When ordered MgS₀.₂₅Te₀.₇₅ (P4̄m2, No. 115) (-0.75% biaxial strain in the (001) plane) is calculated with GGA-PBE (remark: without LO-TO splitting), the top zone-centre optical mode is 310 cm-1. When Cs₂SnI₆ double perovskite is calculated with DFT-LDA (remark: without LO-TO splitting), the top zone-centre optical mode is 165 cm-1. When Li₃Cd (Fm3̄m, No. 225) is calculated with PW91 (remark: without LO-TO splitting), the top zone-centre optical mode is 340 cm-1. We ran GGA-PBE on willemite-II Si3N4 (I-43d) (+3% biaxial strain in the (001) plane, other dimensions held) (remark: without LO-TO splitting) and found that its top zone-centre optical mode is 841 cm-1. As measured, unstrained Si3N4 (P63/m) has a highest zone-centre phonon of 1047 cm⁻¹ (Raman). We ran DFT-LDA on hcp Cu (remark: without LO-TO splitting) and found that its top zone-centre optical mode is 270 cm-1. When ordered PbSe₀.₅Te₀.₅ (P4mm, No. 99) (-1% uniaxial strain along [001]) is calculated with GFN1-xTB (tight binding) (remark: without LO-TO splitting), the top zone-centre optical mode is 146 cm-1. When In₂S₃ (R3̄c, No. 167) (+2.4% biaxial strain in the (0001) plane, other dimensions held) is calculated with GGA-PBE (remark: without LO-TO splitting), the top zone-centre optical mode is 290 cm-1. Experimentally, unstrained In2S3 (tetragonal defect spinel, I41/amd) has a highest zone-centre phonon of 367 cm⁻¹ (Raman scattering). We ran RPBE on Sc₂O₂S (I4/mmm, No. 139) (remark: without LO-TO splitting) and found that its top zone-centre optical mode is 589 cm-1. When Mg2ZrSnO6 (P4/mmm) is calculated with GGA-PBE (remark: without LO-TO splitting), the top zone-centre optical mode is 831 cm-1. We ran GFN1-xTB (tight binding) on SnCSi₁₄ (P4̄2m, No. 111) (remark: without LO-TO splitting) and found that its top zone-centre optical mode is 512 cm-1. When a free-standing 2D crystal of MoTe₂ (-0.8% uniaxial strain in its plane, at right angles to a shortest lattice vector) is calculated with CHGNet 0.3.0+D3(BJ) (machine-learned potential) (remark: without LO-TO splitting), the top zone-centre optical mode is 252 cm-1. We ran r²SCAN on tetragonal SiS₂ (-3% uniaxial strain along [100]) (remark: without LO-TO splitting) and found that its top zone-centre optical mode is 548 cm-1. Experimentally, unstrained SiS2 (bulk chain structure of edge-sharing tetrahedra, Ibam) has a highest zone-centre phonon of 630 cm⁻¹ (Raman).